DFT results

crystal & symmetry & system & theory & result & experiment \\
\hline
NbTiB$_4$ & P6/mmm, no. 191 & - & GGA-PBEsol & basal-plane resistivity due to electron-phonon scattering at room temperature 5.229 μΩ·cm; ρ$_{ph}$(300 K) along c 5.475 μΩ·cm; electron-phonon coupling constant λ 0.283; electron mean free path at room temperature 17.53 nm & - \\
SrMgO2 & P4/nmm & on the lattice of BaMgO2 & HSE & calculated band gap 4.1 eV & - \\
Zr3ScIn2Al2 & I4mm & - & HSE & volume per atom 21 Å3/atom & - \\
AuSn & P2/m, no. 10 & - & PBEsol+D3(BJ) & calculated band gap 0.0 eV & AuSn (B8_1, P63/mmc): band gap 0 eV (a metal, no gap) \\
K$_5$H$_4$Br & Immm, no. 71 & on the lattice of K5H4Cl & HSE & calculated band gap 4.7 eV & - \\
AlInGaAsP$_2$ & C222$_1$, no. 20 & - & GGA-PBEsol & formation energy per atom -0.4 eV atom⁻¹ & - \\
antiperovskite Ca$_3$NBi & Pm-3m, no. 221 & - & r²SCAN & incompressibility 59 GPa & - \\
PtIn2 & Fm-3m & - & BLYP & volume per atom 24 Å3/atom & volume 21.48 Å³/atom (diffraction) \\